DFT results

* Hf2Os4InSb (P4/mmm): DFT-r2SCAN density 16.85 g/cm³, atomization energy per atom 6.51 eV atom⁻¹
* Cs4HfO4 (#72): r²SCAN+rVV10 cell volume per atom 28 A^3/atom
* fergusonite-type NdO4Ta (010) surface: DFT-r2SCAN surface energy γ 0.8 J m⁻²
* C3NZr4 (#221): DFT-r2SCAN cell volume per atom 13 A^3/atom
* O12TaWY5 (#2), neutral vacancy on the W sublattice (V_{W}), W-rich limit: DFT-r2SCAN formation energy 1.1 eV
* Ta2Nb3Ni17TlSb2 (P4/mmm): DFT-r2SCAN formation energy per atom -0.3 eV atom⁻¹
* Al59Mo10Ti11 (#12), neutral vacancy on the Mo sublattice (V_{Mo}), Mo-rich limit: DFT-r2SCAN formation energy 2.0 eV
* Ba3Ge2Se2 (#13): DFT-r2SCAN K0 30 GPa
* Na2HgTe (Fm-3m): r²SCAN+rVV10 formation energy per atom -0.8 eV atom⁻¹
* Be4Hf10HgSi8Ta2Te4 (#65): r²SCAN+rVV10 formation energy per atom -0.7 eV atom⁻¹
* L12 Pd3Y: DFT-r2SCAN cell volume per atom 17 A^3/atom; vs experimental value: volume 16.74 Å³/atom (diffraction)
* MoScSi62 (#160): DFT-r2SCAN total magnetic moment per atom 0.0 μB per atom
* Ga2S3 (512) surface (#12): DFT-r2SCAN (remark: perhaps lowered by a distortion) surface energy γ 0.3 J m⁻²
* NiAs-type MgSe (P63/mmc), start: r²SCAN: G0W0 from r²SCAN minimum direct band gap Eg (G0W0 on r2SCAN) 4.19 eV, difference between the direct and fundamental band gaps (G0W0 from r2SCAN) 0.04 eV; vs experimental value: MgSe (zincblende, F-43m): band gap 4.0 eV
* Ca2O5Y2 (#63): PBE0 total magnetic moment per atom 0.0 μB per atom
* Ni3Te (P63/mmc): r²SCAN+rVV10 formation energy per atom 0.1 eV atom⁻¹